First-principles data

## TiPt2Al (space group P4/mmm)
EAM (force field) results
remark: doubtful: it relaxed to a cell whose proportions differ from the given one's by over 8%
bulk modulus: 180 GPa

## Nb$_{2}$AlSn$_{3}$ (space group Fdd2, no. 43)
HISS+SOC results
density of states within about 0.4 eV of the Fermi energy: 0.350 states/eV per atom

## InGeTe$_{2}$ (space group Imma, no. 74)
PET-MAD-S 1.6 (machine-learned potential) results
Voigt–Reuss–Hill shear modulus: 25.02 GPa
E$_{Hill}$: 62.96 GPa
largest normal-mode wavenumber at the simulation cell's Brillouin-zone center: 142.6 1/cm
E − E(R-3m ordering): 1.552 meV atom⁻¹
ν (Hill average): 0.258
polycrystalline longitudinal sound velocity: 3.447 km/s

## MnBPb (space group P2$_{1}$/m, no. 11)
r²SCAN+rVV10 results
remark: doubtful: it includes the strain energy of another functional's geometry
formation energy: 0.2 eV per atom

## PbHgZn2Te4 (space group P3m1)
DFT-PBEsol results
volume per atom: 33 Å³/atom

## AlBiSe (space group Cmc2$_{1}$, no. 36)
rev-vdW-DF2 results
density of states within about 0.2 eV of the Fermi energy: 0.164 states/eV per atom

## C$_{12}$H$_{14}$N$_{4}$O$_{6}$Zn (space group P-1, no. 2), at 1 GPa
HSE06+D3(BJ) results
remark: doubtful
hole eff. mass (directional harmonic avg.): 3.554 m0

## Hg$_{2}$Cd$_{2}$SeTe$_{3}$ (space group P3m1, no. 156)
DFT-PBEsol results
lowest q = 0 optical phonon frequency ν$_{opt}$ (minus sign if imaginary): 20.03 1/cm

## Re$_{4}$Fe$_{7}$RhSi$_{4}$ (space group P-43m, no. 215)
DFT (LDA) results
remark: doubtful: it includes the strain energy of another functional's geometry
formation energy: -0.1 eV per atom

## RaCr2Bi2 (space group I4/mmm), +1% biaxial strain in the (110) plane
DFT-PBEsol results
volume per atom: 28 Å³/atom

## Al$_{2}$PoTe$_{2}$ (space group Imm2, no. 44)
DFT-PBEsol results
lowest q = 0 optical phonon frequency ν$_{opt}$ (minus sign if imaginary): 23.20 1/cm

## Ag$_{3}$VF$_{7}$ (space group Cm, no. 8)
MS-PBEl results
remark: doubtful: it includes the strain energy of another functional's geometry
formation energy: -1.7 eV per atom

## AgF$_{2}$ (space group Cmce, no. 64), (010) plane strained biaxially by +0.5%
DFT (LDA) results
volume per atom: 13 Å³/atom
experiment: unstrained AgF2 (Pbca): volume 13.59 Å³/atom (diffraction)

## CuTlTe$_{2}$ (space group P-4m2, no. 115)
rSCAN results
formation energy: -0.2 eV per atom
experiment: CuTlTe2 (phase not stated): formation enthalpy -72.6 kJ/mol, or -0.188 eV/atom (298 K, EMF)

## C$_{5}$H$_{13}$O$_{3}$P (space group P2$_{1}$/c, no. 14), at 1 GPa
r²SCANh results
theoretical band gap: 6.7 eV

## FeO (space group I4/mmm, no. 139)
HSE03 results
remark: not the ground state
net magnetic moment μ: 0.0 μB per atom

## Ca$_{3}$BiClBr$_{2}$ (space group P4/mmm, no. 123)
hybrid DFT (HSE06) results
electron band mass: 0.41 m0

## In$_{3}$PAsSb (space group Pm, no. 6), uniaxially strained by -3.6% along [100], zero transverse strain
hybrid DFT (HSE06) results
onset of the high-absorption region (α ≥ 10/μm): 2.054 eV
optical reflectivity at a wavelength of 589 nm: 35.32 %
real refractive index (589 nm): 3.855
real refractive index (193 nm): 1.274
absorption index k at 193 nm: 2.558

## SrVO$_{2}$H (space group P4/mmm, no. 123)
PBEsol+U results
maximum site-projected spin moment: 1.819 Bohr magnetons
experiment: ordered moment 1.56 μB (for V)

## Nb (space group Fd-3m, no. 227)
PBEsol+DMFT results
maximum long-time d-shell magnetic moment in the paramagnetic phase: 0.106 Bohr magnetons
maximum short-time (τ = 0) d-shell moment: 1.770 Bohr magnetons
quasi-particle mass in units of the bare band mass: 1.110

## MgInB$_{4}$ (space group P6/mmm, no. 191)
hybrid DFT (HSE06) results
remark: doubtful: it includes the strain energy of another functional's geometry
formation energy: 0.2 eV per atom

## Al3B4P5As2 (space group Imm2)
hybrid DFT (HSE06) results
theoretical direct band gap: 0.562 eV

## GdC2 (space group C2/c)
hybrid DFT (HSE06) results
remark: without LO-TO splitting
top zone-centre optical mode: 1756 1/cm

## Ba$_{4}$PTe$_{2}$Br (space group I4/mmm, no. 139)
WC results
volume per atom: 39 Å³/atom

## SnHg$_{2}$ZnTe$_{4}$ (space group R3m, no. 160)
DFT (r2SCAN) results
hole eff. mass (directional harmonic avg.): 0.408 m0

## CsTaF$_{3}$ (space group P6$_{3}$/mmc, no. 194)
PET-MAD-S 1.6 (machine-learned potential) results
bulk modulus: 37 GPa

## Ta$_{2}$MnIn (space group P4/mmm, no. 123)
AM05 results
lowest q = 0 optical phonon frequency ν$_{opt}$ (minus sign if imaginary): 71.88 1/cm

## LaCuP (space group P63/mmc)
DFT (r2SCAN) results
theoretical band gap: 0.0 eV

## CuZnAs (space group P6$_{3}$mc, no. 186), (11-20) plane strained biaxially by -1.5%
vdW-DF-cx results
density of states within about 0.2 eV of the Fermi energy: 0.086 states/eV per atom

## SiGe$_{3}$N$_{4}$O$_{2}$ (space group P1, no. 1), (001) plane strained biaxially by +3%
DFT-PBEsol results
electron band mass: 0.36 m0

## PbSn$_{4}$S$_{5}$ (space group I4, no. 79)
PET-OMat-S (machine-learned potential) results
lowest q = 0 optical phonon frequency ν$_{opt}$ (minus sign if imaginary): -40.35 1/cm

## InGaAl4Sb4P2 (space group Cm)
hybrid DFT (HSE06) results
average distance from the P site to its 4 nearest neighbors: 2.477 angstrom